Computed values

compound  symmetry  theory  volume [Å3/atom]  measured
YbF2  P4_2/mnm, #136  r²SCAN  16.9  -
Sc2Nb2C3  C2/m  r²SCAN  13.5  -
CaBiO2F  P21/m  r²SCAN  16.8  -
Ti3Ga5  Cmcm, #63  r²SCAN  15.5  -
Au3In2Sb  Immm, #71  r²SCAN  23.0  -
SrIrPdGe2  I-4m2, #119  r²SCAN  19.5  -
KLiPbS2  C2/m, #12  r2SCAN+rVV10  26.0  -
BaSr2CaNi  P4/mmm, #123  r²SCAN  43.7  -
MoIr3  Pmmn, #59  r²SCAN  14.4  MoIr3 (P63/mmc): volume = 14.29 Å³/atom (diffraction)
CaCm2Te4  P2/m, #10  r2SCAN+rVV10  35.3  -
LaPuN2I  P2_1/m, #11  r²SCAN  24.4  -
Na2Cu2PoO6  C2/m, #12  r²SCAN  13.1  -
SrGa2O4  P2_1, #4  r²SCAN  14.5  SrGa2O4 (P21/c): volume = 14.42 Å³/atom (diffraction)
SrCa2MgNi  P4/mmm, #123  r²SCAN  31.6  -
Pt2Zn  I4/mmm, #139  r²SCAN  14.5  -
Li3Pm2TmSe6  C2/m, #12  r²SCAN  23.9  -
Ba3PtGa2  C2/c  r²SCAN  33.3  -
h-MnInO3  P6_3cm, #185  r2SCAN+U  11.6  -
LaGaPo2  R-3m, #166  r2SCAN+rVV10  35.8  -
MgPd4Ga3  R-3m  r²SCAN  14.8  -
KAsSe2  Cc, #9  r2SCAN+rVV10  30.3  KAsSe2 (P1): volume = 30.79 Å³/atom (diffraction)
KSrRhO3  C2/m, #12  r²SCAN  16.0  -
6H-perovskite Ba3ZrIr2O9  -  r²SCAN  13.9  -
Mg7(PO4)2(OH)8  P2_1/c, #14  r²SCAN  8.8  volume = 8.90 Å³/atom (diffraction)